* W2IrCo in Pmmm: LDA average DOS within approximately ±0.2 eV of the Fermi level 0.566 states/eV per atom, mean Fermi velocity ⟨vF⟩ 4.768 10⁵ m/s
* La2HfZrN2O4 in C2: MGGAC directional harmonic mean hole mass ⟨1/mh*⟩⁻¹ 1.305 mₑ
* Zn2Cd4Se5Te in Cm: GGA-PBEsol directional harmonic mean hole mass ⟨1/mh*⟩⁻¹ 0.180 mₑ, VRH shear modulus G 17.83 GPa, VRH Young's modulus 48.12 GPa, ν_VRH 0.349, longitudinal sound speed in the polycrystalline material 3.694 km/s, vt (polycrystal) 1.778 km/s
* In3ScO6 in R-3: LDA enthalpy of formation -2.4 eV/atom
* WC-type zirconium monotelluride, +1.6% biaxial strain parallel to (10-10): HSE atomic volume 24 Å^3/atom; vs lab value: unstrained ZrTe (P-6m2): volume 23.68 Å³/atom (diffraction)
* ordered Sn0.5Ge0.5S0.75Se0.25 in Cm, -1% biaxial strain parallel to (001): GGA-PBEsol atomic volume 22 Å^3/atom
* MgZn4S4Te in R3m: MACE-MPA-0 (machine-learned potential) (remark: without LO-TO splitting) ω_max(Γ) 341 cm⁻¹
* FeInB2O6 in R-3, under uniaxial strain of +2% in the [11-20] direction: GGA-PBEsol (remark: not the ground state; without LO-TO splitting) ω_max(Γ) 1202 cm⁻¹
* TiGaB in P-6m2: LDA average DOS within approximately ±0.2 eV of the Fermi level 0.162 states/eV per atom, mean Fermi velocity ⟨vF⟩ 3.080 10⁵ m/s, VRH shear modulus G 114.2 GPa, VRH Young's modulus 282.8 GPa, C11 351.0 GPa, C12 174.1 GPa
* L1₁-ordered CuPt, biaxially strained by +4.5% in the (11-20) plane, cell otherwise fixed: PET-OMAD-S (machine-learned potential) lowest optical-branch frequency at the BZ center (negative for an imaginary mode) 83.80 cm⁻¹
* NdCsO2 in R-3m, pressurized to 8 GPa: r²SCAN maximum site-projected spin moment 2.896 Bohr magnetons
* In2Ga3As4Sb in R3m, +2% biaxial strain in the (0001) plane: r²SCAN atomic volume 27 Å^3/atom
* Ag7TaO6 in R3: r²SCAN+D3(BJ) (remark: doubtful: it includes the strain energy of another functional's geometry) enthalpy of formation -0.8 eV/atom
* ordered Ba0.5Ca0.5IrGe3 in Amm2, pressurized to 6 GPa: GGA-PBEsol (remark: without LO-TO splitting) ω_max(Γ) 277 cm⁻¹
* InRh3 in I4/mmm, using the Pd3In cell parameters: r²SCAN average DOS within approximately ±0.2 eV of the Fermi level 1.042 states/eV per atom, mean Fermi velocity ⟨vF⟩ 1.787 10⁵ m/s, isotropically averaged Drude plasma energy 2.635 eV, in-plane Drude plasma frequency 2.698 eV, Drude ħω_p (c-axis component) 2.503 eV, ρ × λ (directional average) 23.11 10⁻¹⁶ Ω m²
* ordered Ta0.5Nb0.5SiC2 in P3m1, biaxially strained by -4.5% in the (10-10) plane, cell otherwise fixed: TM (remark: doubtful) average DOS within approximately ±0.2 eV of the Fermi level 0.327 states/eV per atom
* SnB2TiO6 in R-3: GGA-PBEsol calculated minimum direct band gap 2.022 eV
* ordered AlAs0.5Sb0.5 in P3m1, biaxially strained by +1% in the (0001) plane, cell otherwise fixed: MACE-MPA-0 (machine-learned potential) total energy per atom referenced to zero strain 2.235 meV atom⁻¹, average in-plane stress (tensile positive) 1.312 GPa
* ordered LiTa0.5Nb0.5O3 in Imm2: HISS calculated minimum direct band gap 4.856 eV
* Rb3FrTeSe in I212121: HSE enthalpy of formation -1.1 eV/atom
* Sn3Pb3Se2Te4 in C2/m, -3% biaxial strain parallel to (010): SevenNet-0 (machine-learned potential) atomic volume 31 Å^3/atom
* K2MoCl4Br2 in I4/mmm: r²SCAN (remark: without LO-TO splitting) ω_max(Γ) 333 cm⁻¹
* Sc3La2P4As in Imm2: r²SCAN a-axis length 3.999 Å, b-axis lattice constant 5.736 Å, cell parameter along the c axis 20.00 Å, density 4.427 g/cm^3, avg. NN distance rNN 2.780 Å, minimum first-shell coordination distance d_min of As 2.719 Å
* Sn3Sb2 in P-3m1: PET-MAD-S 1.6 (machine-learned potential) atomic volume 31 Å^3/atom